Benchmark for Cs4SnO4 (P21/c)

Volume
- calculated, r2SCAN: 26.14 Å³/atom
- calculated, r2SCAN+rVV10: 25.2 Å³/atom
- measured: 25.88 Å³/atom (diffraction)